{"compound": "SnFe2Sc6", "space_group": "Immm", "method": "DFT (PBE)", "a [Å]": 8.869, "b-axis lattice constant [Å]": 8.898, "c-axis length [Å]": 9.357}
{"compound": "delafossite copper aluminum dioxide", "space_group": "R-3m", "method": "PBEsol+U+D3", "me* [m0]": 0.60}
{"compound": "AlGa5P5As", "space_group": "Cm", "system": "+1% biaxial strain parallel to (001), zero out-of-plane strain", "method": "DFT (LDA)", "average nearest-neighbour interatomic distance [Å]": 2.311, "shortest Al–X distance (X in the first shell) [Å]": 2.385, "maximum first-shell bond length around aluminum [Å]": 2.511}
{"compound": "silicon(IV) oxide (SiO2)", "space_group": "Ima2", "system": "+1.5% (100) biaxial strain", "method": "HSE06@PBE", "calculated minimum direct energy gap [eV]": 7.635, "experiment": "unstrained SiO2 (P42/mnm): optical gap 8.75 eV (single crystal, 290 K, optical absorption threshold)"}
{"compound": "In2SSe2", "space_group": "P-3m1", "system": "+2% (0001) biaxial strain", "method": "PBE+D3(BJ)", "E_strained − E_unstrained [meV/atom]": 6.687, "half-trace of the in-plane stress tensor (compression negative) [GPa]": 2.143}
{"compound": "EuMnSiO4", "space_group": "P212121", "method": "PBE+U", "max. atomic spin moment ms [μ_B]": 6.720}
{"compound": "PbCs2O3", "space_group": "Cmcm", "method": "MACE-MPA-0 (machine-learned potential)", "ΔEf [eV/atom]": -1.3}
{"compound": "Zr3TiFe8", "space_group": "R3m", "method": "DFT (PBE)", "average volume per atom [Å³ per atom]": 14}
{"compound": "Fe4LuSrO7", "space_group": "Cc", "method": "DFT (r2SCAN)", "magnetic moment [Bohr magnetons per atom]": 0.1}
{"compound": "CdPbS2", "space_group": "P4/mmm", "method": "DFT (PBE)", "average volume per atom [Å³ per atom]": 24}
{"compound": "NiCo4Ru3", "space_group": "Amm2", "method": "DFT (PBEsol)", "ρ_calc [g/cm^3]": 10.76, "average nearest-neighbour interatomic distance [Å]": 2.488, "a [Å]": 4.065, "b-axis lattice constant [Å]": 5.124, "c-axis length [Å]": 8.855, "avg. NN distance at the Ru site (12 neighbors) [Å]": 2.545}
{"compound": "GaIn2N3", "space_group": "P3m1", "method": "hybrid DFT (HSE06)", "calculated band gap Eg [eV]": 0.9}